Simulation summary

At the r2SCAN+D3(BJ) level, PdO2F5 (P1) (at 1 GPa) shows a cell volume per atom of 11.9 A^3/atom.
According to PBEsol, TlErS$_2$ (P6$_3$/mmc) has a cell volume per atom of 24.5 A^3/atom. In the lab, TlErS2 (R-3m) shows a volume of 25.43 Å³/atom (diffraction).
According to PBEsol, HfO$_2$ (Pmn2$_1$) has a cell volume per atom of 11.0 A^3/atom. As measured, HfO2 (P21/c) has a volume of 11.53 Å³/atom (diffraction).
At the r2SCAN level, HfRh$_5$ (Cmmm) ((001) biaxial strain, ε = +0.5%) shows a unit-cell parameter a of 3.888 Å, a b-axis lattice constant of 11.80 Å, a c of 3.849 Å, a crystal density of 13.04 g/cm^3, a mean nearest-neighbour distance of 2.706 Å and a d$_{min}$(Hf–first shell) of 2.735 Å.
At the HSE06+D3(BJ) level, In$_2$Ga$_2$SSe$_5$ (P$\bar{3}$m1) (remark: doubtful: it includes the strain energy of another functional's geometry) shows a heat of formation of -0.58 eV atom⁻¹.
At the LDA level, K$_3$AsP$_2$ (C2/c) (+0.8% uniaxial deformation along [100]) shows a cell volume per atom of 30.0 A^3/atom.
According to HSE12s, CaNiF$_6$ (R$\bar{3}$) has a calculated E$_{gap}$ of 4.95 eV.
At the LDA level, VCuGa$_2$ (P4/mmm) (remark: doubtful: it includes the strain energy of another functional's geometry) shows a heat of formation of -0.22 eV atom⁻¹.
At the MS1 level, Ti$_2$V$_2$Si$_2$C (Cm) (at a pressure of 9 GPa) shows a density of states within about 0.2 eV of the Fermi energy of 0.584 states/eV per atom.
At the Stillinger-Weber (force field) level, Cd$_2$Hg$_3$S$_5$ (R3m) (-2.4% uniaxial deformation along [1$\bar{1}$00]) shows a strain energy E$_s$ of 3.806 meV/atom and an applied uniaxial stress (σ > 0 for tension) of -2.007 GPa.
At the rev-vdW-DF2 level, NaZnI$_3$ (C2/m) shows an optical transition energy (median) of 5.997 eV and a directionally averaged hole effective mass (harmonic mean) of 0.974 m0.
At the LDA level, MoRu$_2$B$_4$ (Immm) shows a density of states within about 0.2 eV of the Fermi energy of 0.461 states/eV per atom.
At the TPSS level, SrAg$_2$GeS$_3$Se (P2$_1$) shows a directionally averaged hole effective mass (harmonic mean) of 0.441 m0.
At the r2SCAN level, BaSrNH (Cm) ((010) biaxial strain, ε = +2%) shows a unit-cell parameter a of 6.779 Å, a b-axis lattice constant of 11.32 Å, a c of 6.856 Å, a crystal density of 4.546 g/cm^3, a mean nearest-neighbour distance of 2.662 Å and a d$_{min}$(N–first shell) of 2.575 Å.
At the PBEsol level, lithium niobite (LiNbO$_2$) (uniaxial [1$\bar{1}$00] strain of +3%, laterally clamped) shows a calculated E$_{gap}$ of 1.39 eV.
At the r2SCAN+D3(BJ) level, Kr (P63/mmc) shows a calculated direct band gap of 8.046 eV. When Kr (Fm-3m) is measured, the band gap is 11.59 eV.
At the HSE06 level, SiO$_2$ (P2$_1$2$_1$2$_1$) shows a calculated direct band gap of 7.527 eV. Experiment gives SiO2 (P42/mnm) an optical gap of 8.75 eV (single crystal, 290 K, optical absorption threshold).
At the PBEsol+U level, ScAlSi$_2$ (P$\bar{3}$m1) shows a density of states within about 0.2 eV of the Fermi energy of 0.271 states/eV per atom.
According to HSE06+D3(BJ), C12H16NiO2S8 (P-1) (at 4 GPa) (remark: without LO-TO splitting) has a highest Γ-point phonon frequency of 3186 cm⁻¹.
According to r2SCAN+SOC, PuGa$_2$ (P6/mmm) has a magnetization M of 1.77 μB/atom.
At the r2SCAN level, Pd$_3$Si$_4$ (C2/m) ((001) biaxial strain, ε = +1%) shows a distance from silicon to the furthest atom in its first coordination sphere of 2.781 Å and an out-of-plane strain ε$_⊥$ for the (001) orientation of -1.067 %.
According to MACE-MPA-0 (machine-learned potential), In$_3$SnBi (P2$_1$/m) (remark: doubtful: it relaxed to a cell whose proportions differ from the given one's by over 8%) has a bulk modulus K of 35 GPa.
At the HSE06 level, ZnO (R3m) ((10$\bar{1}$0) biaxial strain, ε = -2%) shows a c of 30.97 Å, a crystal density of 5.724 g/cm^3, a mean nearest-neighbour distance of 1.972 Å, a d$_{min}$(Zn–first shell) of 1.972 Å, a distance from zinc to the furthest atom in its first coordination sphere of 1.979 Å and an out-of-plane strain ε$_⊥$ for the (10$\bar{1}$0) orientation of 2.163 %. Experimentally, unstrained ZnO (zincite, P63mc) has a density of 5.66 g/cm³ (293 K).
According to SevenNet-0+D3(BJ) (machine-learned potential), CH8N4O4Te (P-1) (-1% biaxial strain in the (100) plane) has a strain energy E$_s$ of 0.134 meV/atom and an average in-plane normal stress (+ tensile, − compressive) of -0.218 GPa.
According to PBEsol, SrIr$_3$Zn$_2$ (P6/mmm) has a cell volume per atom of 17.2 A^3/atom.
At the rigid-ion Morse (force field) level, BaCa$_2$ZnSi$_2$O$_8$ (P$\bar{3}$m1) shows a Voigt–Reuss–Hill shear modulus of 52.35 GPa, a Hill-averaged Young's modulus of 134.7 GPa, a single-crystal elastic constant C11 of 167.2 GPa, a single-crystal elastic constant C12 of 71.97 GPa, a single-crystal elastic constant C13 of 54.64 GPa and a single-crystal elastic constant C33 of 261.7 GPa.
At the TM level, MgZrPd$_2$ (P6$_3$/mmc) shows a heat of formation of -0.57 eV atom⁻¹.
At the r2SCAN+D3(BJ) level, alpha-SnO (+2.4% uniaxial deformation along [110]) shows a unit-cell parameter a of 3.840 Å, a c of 4.746 Å, a crystal density of 6.393 g/cm^3, a mean nearest-neighbour distance of 2.228 Å, a d$_{min}$(O–first shell) of 2.228 Å and a distance from oxygen to the furthest atom in its first coordination sphere of 2.228 Å. Experiment gives unstrained SnO (B10 type, P4/nmm) a = 3.81, c = 4.82 Å. Experiment gives unstrained SnO (P4/nmm) a density of 6.45 g/cm³ (given as specific gravity).
According to r2SCAN+D3(BJ), Sn3SSe3Te2 (P3m1) has a crystal density of 5.857 g/cm^3, a mean nearest-neighbour distance of 2.751 Å, a unit-cell parameter a of 3.885 Å, a c of 19.09 Å and an avg. NN distance at the Sn site (6 neighbors) of 2.774 Å.
According to r2SCAN+D4, CH6N4O4 (P21/c) (at 6 GPa) (remark: doubtful) has a directionally averaged hole effective mass (harmonic mean) of 2.103 m0.
According to r2SCAN, kotulskite (PdTe) (P63/mmc) has a unit-cell parameter a of 4.183 Å, a c of 5.734 Å, a crystal density of 8.944 g/cm^3, a mean nearest-neighbour distance of 2.809 Å, a d$_{min}$(Te–first shell) of 2.809 Å and a distance from tellurium to the furthest atom in its first coordination sphere of 2.809 Å. Experimentally, it has a = 4.135, c = 5.674 Å (NiAs type) and a density of 9.18 g/cm³ (kotulskite, nickeline type).
According to HSE06+D3, SbOI (P4/nmm) has a calculated E$_{gap}$ of 1.96 eV.